First-principles data

Calculations on a Zr dopant on a Hf site in TiHfGe (space group P4/nmm) (1 in 8) with BLYP (remark: doubtful: it includes the strain energy of another functional's geometry) yield a substitution energy of -0.2 eV.

With rigid-ion Morse (force field), we obtain for ZnSi2O5 (space group Cmcm) (remark: doubtful: it relaxed to a cell whose proportions differ from the given one's by over 8%) a wavenumber of the lowest-lying optical phonon at the Brillouin zone centre (negative if imaginary) of -65.38 cm⁻¹.

With HSE06, we obtain for a neutral Sb-on-Lu antisite in LuSb2O4Cl (space group P4/mmm) (32-atom cell) a calculated largest energy gap near the Fermi level of 1.781 eV and a calculated occupied-unoccupied gap of 1.781 eV.

Calculations on Re substituting for Ta in Sr2ScTaO6 (space group C2/m) (1 in 4) with r2SCAN (remark: doubtful: two programs disagree under PBEsol) yield a maximum site-projected spin moment of 1.039 Bohr magnetons.

With LDA, we obtain for As substituting for Te in AgGaTe2 (space group I-42d) (6.25% As) a calculated largest energy gap near the Fermi level of 0.221 eV and a calculated occupied-unoccupied gap of 0.000 eV. In the lab, undoped AgGaTe2 (I-42d) shows a band gap of 1.32 eV.

With HSE06, we obtain for Bi substituting for Sb (site 3 of 3) in Al8P2As3Sb3 (space group Cm) (1 in 6) a calculated largest energy gap near the Fermi level of 1.335 eV and a calculated occupied-unoccupied gap of 1.335 eV.

With r2SCAN, we obtain for Zn$_{3}$ScMg (space group P2$_{1}$/m) a density of states within about 0.4 eV of the Fermi energy of 0.465 states/eV per atom.

With optB88-vdW, we obtain for the (11-20) face of MoVTaC$_{2}$ (space group R3m) (6.0 Å film) (remark: doubtful: it includes the strain energy of another functional's geometry) a γ$_{surf}$ of 3.3 J/m^2.